DFT results

[DFT (r2SCAN)] tetragonal MnMgSe2 [P4/mmm], (1,1) superlattice (remark: not the ground state): volume per atom = 20.4 Å^3/atom
[hybrid DFT (HSE06)] orthorhombic Rh2IrCoMo2Ta2 [Pmmm], (1,1) superlattice: volume per atom = 14.5 Å^3/atom
[hybrid DFT (HSE06)] monoclinic Si2Ge2N4SO [Cm], (2,2) superlattice: volume per atom = 13.3 Å^3/atom
[DFT (PBEsol)] tetragonal RuNiSrSi2 [I-4m2]: volume per atom = 16.8 Å^3/atom
[hybrid DFT (HSE06)] tetragonal NbNaO3 [P4mm]: volume per atom = 12.3 Å^3/atom; vs lab value: NbNaO3 (Pbcm): volume 11.88 Å³/atom (diffraction)
[SevenNet-0 (machine-learned potential)] orthorhombic ZnIr2Y2 [Immm]: volume per atom = 20.4 Å^3/atom
[DFT (PBEsol)] orthorhombic W4TaZrHf2Si4 [Amm2], (1,1) superlattice: volume per atom = 15.7 Å^3/atom
[DFT (PBEsol)] tetragonal NbZrBa2O6 [P4/mmm], (1,1) superlattice: volume per atom = 14.1 Å^3/atom
[DFT (r2SCAN)] Ti4ZnRh [P4/mmm], 1 + 1 superlattice: volume per atom = 15.7 Å^3/atom
[SevenNet-l3i5 (machine-learned potential)] monoclinic SnZrS2Te2 [Cc] (remark: doubtful: it relaxed to a cell whose proportions differ from the given one's by over 8%): volume per atom = 32.0 Å^3/atom
[DFT (r2SCAN)] orthorhombic GaAlCo2Sc [Cmme], (2,2) superlattice: volume per atom = 14.9 Å^3/atom
[DFT (LDA)] cubic NiSi2 [Fm-3m]: volume per atom = 12.8 Å^3/atom; vs lab value: volume 13.17 Å³/atom (diffraction)
[TM] Ca2MgBeSb2H2 [P3m1], 2 + 2 superlattice: volume per atom = 19.1 Å^3/atom
[rev-vdW-DF2] monoclinic ZrCl2Br2 [P2/c]: volume per atom = 30.1 Å^3/atom
[DFT (r2SCAN)] monoclinic ZnMgPN3 [Cm], (1,1) superlattice: volume per atom = 10.6 Å^3/atom
[DFT (r2SCAN)] trigonal Cu2Pd3Mg [P-3m1]: volume per atom = 13.9 Å^3/atom
[DFT (LDA)] orthorhombic RuNbO4 [Pmn2_1], (2,2) superlattice: volume per atom = 10.9 Å^3/atom
[DFT (r2SCAN)] orthorhombic Cu4MoNbTi6 [Pmmm], (2,2) superlattice (remark: doubtful: it relaxed to a cell whose proportions differ from the given one's by over 8%): volume per atom = 15.2 Å^3/atom
[PET-OMat-S (machine-learned potential)] tetragonal SnPt2Co2U [P-4m2], (2,2) superlattice: volume per atom = 16.6 Å^3/atom
[DFT (PBEsol)] Pd6SnPb [R-3m], 2 + 2 superlattice: volume per atom = 16.1 Å^3/atom
[hybrid DFT (HSE06)] KHSO3 [P-1]: volume per atom = 14.2 Å^3/atom
[DFT (PBEsol)] AlGaSe3 [Pmm2], 2 + 2 superlattice: volume per atom = 24.5 Å^3/atom
[DFT (PBEsol)] orthorhombic Al2GaInSb2As2 [P222], (2,2) superlattice: volume per atom = 21.6 Å^3/atom
[DFT (PBEsol)] rocksalt MnO (remark: not the ground state): volume per atom = 10.2 Å^3/atom; vs lab value: volume 10.99 Å³/atom (diffraction)
[PET-OMAD-S (machine-learned potential)] orthorhombic CdMgRbCsSb2 [Pmm2], (1,1) superlattice: volume per atom = 34.1 Å^3/atom
[hybrid DFT (HSE06)] tetragonal ZnSiAsP [P-4], (2,2) superlattice: volume per atom = 20.3 Å^3/atom
[PET-OMat-S (machine-learned potential)] tetragonal Zn2NaCsP2 [P4mm]: volume per atom = 25.1 Å^3/atom
[GFN1-xTB (tight binding)] tetragonal Cu2AgBr4 [P-42m]: volume per atom = 29.1 Å^3/atom
[DFT (PBEsol)] cubic PtCo4Mo [F-43m]: volume per atom = 11.6 Å^3/atom
[PET-OMat-S (machine-learned potential)] V2FeRu [Pmma], 4 + 4 superlattice: volume per atom = 12.8 Å^3/atom
[PET-OMat-S (machine-learned potential)] monoclinic W4B3C3 [C2/m], (2,2) superlattice: volume per atom = 10.1 Å^3/atom
[SevenNet-0 (machine-learned potential)] TaIr5 [Cmmm]: volume per atom = 15.0 Å^3/atom